First-principles data

Q: What does LDA give for the (110) face of monoclinic Ni3Sn4 [#12] (film thickness 11.6 Å)?
A: The WF is 4.63 eV.

Q: What does LDA give for the (010) surface of CoNiGe2 [Pmn21] (5.3 Å film)?
A: The WF is 4.67 eV.

Q: What does PBE give for the (010) face of orthorhombic ordered NiGe0.5Si0.5 [#31] (film thickness 16.0 Å)?
A: The WF is 4.64 eV.

Task: estimate the PBE result for the (100) face of orthorhombic ordered PtGe0.5Si0.5 [#31] (film thickness 7.3 Å).
Answer: WF 4.75 eV

Q: What does PBE+D3(BJ) give for an atomically thin sheet of orthorhombic WCSe [#31] (1L)?
A: The WF is 4.38 eV.

Q: What does LDA give for a thin film exposing the (10-11) face of antimony (roughly 11 Å in thickness, outermost Sb sites occupied by Sn) (remark: doubtful: the cells may differ in a second way, such as a distortion that only some of them made, so their differences needn't come from the stated change)?
A: The WF is 4.61 eV.

Task: estimate the r²SCAN result for the (100) face of monoclinic CoNiGeSi [#4] (film thickness 4.5 Å).
Answer: WF 4.66 eV

Task: estimate the r²SCAN result for the (001) surface of In [Im-3m] (5.7 Å film).
Answer: WF 4.15 eV
In experiments on In (I4/mmm), the work function is 4.12 eV.

Task: estimate the PBE result for the (100) surface of PtAl2 [I4/mcm] (15.2 Å film).
Answer: WF 4.12 eV

Task: estimate the r2SCAN+D3(BJ) result for a (001) film of CuAl4 (about 12 Å thick ({311} on the underlying cubic axes)).
Answer: WF 4.32 eV

Task: estimate the r²SCAN result for a neutral Bi-on-Sr antisite in a sheet of SrBiTe2F (20-atom cell) (remark: doubtful).
Answer: WF 4.12 eV

Task: estimate the LDA result for the (001) face of B20 manganese monosilicide (film thickness 8.9 Å).
Answer: WF 4.60 eV

Q: What does PBE give for an atomically thin sheet of 2H-tantalum disulfide [#194] (1L)?
A: The WF is 5.97 eV.
Experiment gives TaS2 (P63/mmc) a work function of 5.6 eV.

Q: What does LDA give for the (110) face of cubic MgAg [#221] (film thickness 9.1 Å)?
A: The WF is 4.13 eV.

Task: estimate the PBE result for the (001) face of tetragonal HfTa2C3 [#139] (film thickness 20.2 Å).
Answer: WF 3.71 eV

Q: What does LDA give for the (11-20) face of hexagonal Ti2Sn [#194] (film thickness 7.0 Å)?
A: The WF is 4.53 eV.

Task: estimate the PBE result for the (100) surface of ZrPtGe2 [Pmn21] (4.1 Å film).
Answer: WF 4.50 eV

Task: estimate the r²SCAN result for the (11-20) surface of TiNbRu4Al2 [R-3m] (6.4 Å film).
Answer: WF 4.58 eV

Task: estimate the PBEsol result for the (001) surface of Au2Cu3 [C2/m] (5.6 Å film).
Answer: WF 4.73 eV

Task: estimate the PBEsol result for the (001) face of cubic zirconium nitride (film thickness 6.8 Å) (remark: doubtful: the k-mesh, or the interpolation on it, may be too coarse).
Answer: WF 2.37 eV
When ZrN (Fm-3m) is measured, the work function is 3.9 eV.

Q: What does PBEsol give for a (010) film of Sc2In3AlN6 (about 10 Å thick (on the ordered crystal's own axes), with P for the outermost N)?
A: The WF is 4.68 eV.

Q: What does r²SCAN give for the (110) surface of HfTiN2 [P4/mmm] (8.7 Å film)?
A: The WF is 2.07 eV.

Task: estimate the rev-vdW-DF2 result for the (11-20) face of η-Hf3N2 (film thickness 9.6 Å).
Answer: WF 3.39 eV

Q: What does PBEsol give for the (010) face of orthorhombic ordered Hf0.5Ti0.5Ge [#38] (film thickness 7.5 Å)?
A: The WF is 3.68 eV.

Task: estimate the PBE result for the (0001) face of hexagonal WPb2 [#180] (film thickness 12.7 Å).
Answer: WF 4.11 eV

Task: estimate the PBE result for the (001) face of tetragonal cesium superoxide (film thickness 17.9 Å).
Answer: WF 3.79 eV

Q: What does LDA give for an atomically thin sheet of monoclinic ordered Zr0.5Ti0.5Te2 [#10] (1L)?
A: The WF is 5.13 eV.

Task: estimate the PBEsol result for the (110) surface of Ru2CoPtAl4 [P4/mmm] (10.5 Å film).
Answer: WF 4.89 eV

Q: What does r²SCAN give for the (101) face of tetragonal Th2Ag [#140] (film thickness 9.1 Å)?
A: The WF is 3.29 eV.

Task: estimate the BLYP result for the (100) face of monoclinic cobalt monogermanide (film thickness 11.6 Å).
Answer: WF 4.20 eV

Q: What does r²SCAN give for the (001) face of B20 nickel monosilicide (film thickness 4.5 Å)?
A: The WF is 4.78 eV.
When NiSi (Pnma) is measured, the work function is 4.84 eV (approximate value).

Q: What does PBEsol give for the (110) surface of TaW [Cmme] (7.9 Å film)?
A: The WF is 4.12 eV.